* ZrNb2MoN4 in P-3m1: PBEsol heat of formation -1.12 eV/atom
* WSSe in R3m: rev-vdW-DF2 calculated band gap 0.92 eV [measured: WSSe (R3m): optical gap = 1.84 eV (film, 1 layer, photoluminescence band centre)]
* Ti₂TaNbSi₂Ge₂ in Pmm2, biaxially strained by +2% in the (010) plane: PBE electronic DOS g(EF) 0.492 states/eV per atom, strain energy 12.72 meV/atom, average in-plane stress (σxx + σyy)/2 (tensile > 0) 6.260 GPa
* CdZnSSe in P3m1: PBEsol lowest q = 0 optical phonon frequency ν_opt (minus sign if imaginary) 44.00 cm-1
* IrAgCd4Al2 in R3m: LDA DOS near EF (about ±0.2 eV) 0.370 states/eV per atom
* MgZn₂Te₃ in Imm2, biaxially strained by +3% in the (001) plane: PET-OMAD-S (machine-learned potential) volume 30.4 A^3/atom
* CrNbSe₄, sheet, strained +2.4% along both in-plane axes: PBEsol DOS near EF (about ±0.2 eV) 0.422 states/eV per atom, DOS spin polarization near EF 8.94 %, maximum site-projected spin moment 2.395 μ_B, strain energy 8.000 meV/atom, mean normal membrane stress (tension positive) 1.425 N/m
* indium mononitride in F-43m: LAK volume 16.2 A^3/atom [measured: InN (P63mc): volume = 15.39 Å³/atom (diffraction)]